Bi2ClO4Yb (space group P4/mmm) by the free ion's multiplets -> free f ion's effective moment at 300 K 4.5 μB
Al2CNTi4 (space group P-3m1) by r²SCAN -> density 4.19 g/cm³, energy above competing phases 4 meV/atom, cohesive energy 5.83 eV/atom, states at Fermi level 0.52 per eV per atom [experiment: Ti2AlC0.5N0.5 (alloy, hexagonal, P63/mmc): density 4.2 g/cm³ (polycrystal, experimental density)]
F15Tc2V3 (space group P-1) by r²SCAN+U -> density 4.03 g/cm³, energy above competing phases 17 meV/atom, states at Fermi level 0.09 per eV per atom
BiPd2Y (space group Fm-3m), compare: mixture by LDA against the same mixture -> energy in LDA above the mixture of its competing phases 96 meV per atom
AlPt3 (space group Pm-3m) by r²SCAN -> formation energy -0.72 eV per atom [experiment: AlPt3 (P4/mbm): formation enthalpy -280 kJ/mol (quoted from the de Boer 1988 and Pretorius 1991 compilations)]
CdCl6Cs2Tc (space group Fm-3m) by r²SCAN -> largest atomic moment 3.72 μB, magnetisation 0.00 T
Be3CsI5Se (space group C2) by r²SCAN+rVV10 -> volume 33.1 Å³ per atom
K2NaAlH6 (space group Fm-3m) by GGA-PBE -> bulk modulus 27 GPa
MnRbTe3Y (space group Cmcm) by r²SCAN+rVV10 -> formation energy -1.31 eV per atom
Sr2Pd3O8 (space group C2/m) by GGA-PBE -> formation energy -1.24 eV per atom
wurtzite-stannite Cu2MgS4Si by r²SCAN+rVV10 -> net magnetic moment 0.00 μB per atom
C4GaMo2V3 (space group P-6m2) by r²SCAN -> volume 10.6 Å³ per atom
Cl8MnNi3 (space group R-3m) by r²SCAN+U+rVV10 -> net magnetic moment 0.00 μB per atom
F6FeOV (space group Cmc2_1) by r²SCAN+rVV10 -> volume 13.6 Å³ per atom
Sr2Fe2O5 (space group I4/mmm) by r²SCAN+rVV10 -> volume 13.3 Å³ per atom [experiment: Sr2Fe2O5 (Ima2): volume 13.57 Å³/atom (diffraction)]
BeH4Li2 (space group R-3) by r²SCAN -> formation energy -0.30 eV per atom
Ga2Ni3Y (space group P6/mmm) by GGA-PBE -> formation energy -0.55 eV per atom
CeMg8Zn (space group C2/m) by r²SCAN -> net magnetic moment 0.09 μB per atom
Co5O4(AsO4)2 (space group P-1) by r²SCAN+U -> theoretical least direct gap 0.35 eV
GeMgO6Y2 (space group P2_1/c) by GGA-PBE -> net magnetic moment 0.00 μB per atom
elpasolite F6KRb2Sc (space group Fm-3m) by TASK -> theoretical excess of the least direct gap over the band gap in TASK 0.00 eV
F5Li4Rb (space group P4/nmm) by r²SCAN0 -> volume 10.4 Å³ per atom
LuInSe2 (space group R-3m) by r²SCAN+rVV10 -> theoretical band gap 0.68 eV
cubic O3RhSr, double counting: following, kelvin: 600 by PBEsol+DMFT at 600 K, paramagnetic -> paramagnet's gap by DMFT 0.0 eV, mass enhancement by DMFT 1.6, electronic heat capacity coefficient γ by DMFT, per formula unit 18.3 mJ/(mol K²), paramagnet's largest lasting local moment along one axis by DMFT 0.4 μB, largest instantaneous local moment along one axis by DMFT 1.37 μB
HgMg (space group P6_3/mmc) by r²SCAN -> volume 21.8 Å³ per atom [experiment: HgMg (Pm-3m): volume 20.35 Å³/atom (diffraction)]
BaCa2O6 (space group P6_3/mcm) by r²SCAN -> net magnetic moment 0.00 μB per atom
Cu2FeGeS4 (space group I-42m) by r²SCAN -> formation energy -0.47 eV per atom
Co2O5P (space group I4_1/amd) by GGA-PBE -> formation energy -1.42 eV per atom
Bi2NiO6Ti (space group Pc) by r²SCAN -> net magnetic moment 0.00 μB per atom
CrFeLiO7V (space group P1) by r²SCAN+U -> net magnetic moment 0.00 μB per atom
Al2LiSc3 (space group P-3m1) by r²SCAN -> net magnetic moment 0.00 μB per atom
SrSiF6 (space group Fm-3m) by r²SCAN -> density 2.77 g/cm³, energy above competing phases 42 meV/atom, cohesive energy 5.23 eV/atom